Calculated properties

With DFT-PBE, we obtain for Ga1 Rb1 Te2 (P63/mmc, #194) (remark: doubtful: it includes the strain energy of another functional's geometry) a formation energy of -0.46 eV/atom. With r²SCAN+D4, we obtain for Ga2 Li2 S1 Se3 (P3m1, #156) a volume of 20.0 Å³/atom. Calculations on Mg2GeSiO6 (R3) (R3 order with 25% unlike pairs) with rigid-ion Morse (force field) yield a volume of 9.6 Å³/atom. Calculations on Au10 Bi1 Sn1 (C2, #5) (+1.6% strain along [100], no Poisson relaxation) with DFT-PBE yield a density of states within about 0.4 eV of the Fermi level of 0.320 states/eV per atom, an energy relative to the unstrained cell of 2.159 meV/atom and a uniaxial stress, positive in tension of 2.206 GPa. Calculations on Hf1 O6 Sr2 Zr1 (P4/mmm, #123) with DFT-PBE yield a formation energy of -3.32 eV/atom. Calculations on C5 Hf1 Si4 (R3m, #160) with PET-OMat-S (machine-learned potential) yield an elastic constant C11 of 352.7 GPa, an elastic constant C12 of 111.5 GPa, an elastic constant C13 of 71.72 GPa, an elastic constant C33 of 436.5 GPa and an elastic constant C44 of -1106 GPa. With MACE-MPA-0 (machine-learned potential), we obtain for InBN2 (P3m1) a volume of 10.6 Å³/atom. Calculations on chromium niobate (CrNbO4) (Cmmm, #65) (+2.25% strain along [010], no Poisson relaxation) with DFT-HSE06 yield a magnetic moment of 0.50 μB/atom. Calculations on Ir1 O5 W1 (Amm2, #38) with vdW-DF-cx (remark: doubtful: it includes the strain energy of another functional's geometry) yield a formation energy of -1.43 eV/atom. With DFT-PBEsol, we obtain for cadmium(II) sulfide (CdS) (P63mc, #186) (+1% biaxial strain parallel to (10-10)) an electron effective mass of 0.11 m_e. Experimentally, unstrained CdS (phase not stated) has an electron mass of 0.2 m_e (isotropic). Calculations on a two-dimensional structure of vanadium(III) chloride (VCl3) with DFT (LDA) (remark: not the ground state) yield a largest spin moment on one atom of 1.717 μB. Calculations on Mo3 S5 Se3 Ti1 (P3m1, #156) with GFN1-xTB (tight binding) (remark: doubtful: it relaxed to a cell whose proportions differ from the given one's by over 8%) yield a volume of 18.5 Å³/atom. With HSE06@PBE, we obtain for cubic barium yttrium tantalate a calculated band gap of 5.16 eV. Experiment gives it a band gap of 4.6 eV (powder, diffuse reflectance). Calculations on Ba1 Ca1 O6 Sn2 (P4/mmm, #123) with DFT-PBE yield an electron effective mass of 0.17 m_e. Calculations on Al3 Ga1 N4 (Pm-3m, #221) (+1.5% biaxial strain parallel to (001)) with GW (G₀W₀@PBEsol) yield a calculated band gap of 3.11 eV. Experiment gives Al0.75Ga0.25N (alloy, wurtzite, P63mc) a band gap of 5.25 eV (film, 300 K, deep-UV photoluminescence). Calculations on O8 Si3 Sn1 (C2, #5) with rigid-ion Morse (force field) yield a volume of 14.8 Å³/atom. With DFT-HSE06, we obtain for antimony(III) sulfide (Sb2S3) (R-3m, #166) a calculated band gap of 0.57 eV. Measurements on Sb2S3 (Pnma) find a band gap of 1.78 eV (direct). With DFT-PBEsol, we obtain for L10 NiFe (pressure: 15 GPa) a change in volume of -6.019 %. With DFT-r2SCAN, we obtain for O4 Ti1 V1 (Pnc2, #30) a longest distance from V to its first shell of neighbours of 2.010 Å. Calculations on Ta6PtAl (Pm-3) with DFT-PBEsol yield a formation energy of -0.29 eV/atom. Calculations on a two-dimensional structure of Ga5 In1 Se1 Te5 with DFT-r2SCAN (remark: doubtful) yield an ionization potential of 5.52 eV. With rigid-ion Morse (force field), we obtain for Al4 Mg1 O8 Zn1 (F-43m, #216) a volume of 9.4 Å³/atom. Calculations on yttrium orthoaluminate (YAlO3) (R3m, #160) with DFT-PBE (remark: without LO-TO splitting) yield a highest zone-center phonon of 663 cm-1. With DFT-PBE, we obtain for Li6ZnO4 (P42/nmc) (+1% biaxial strain in the (001) plane) (remark: without LO-TO splitting) a highest zone-center phonon of 664 cm-1.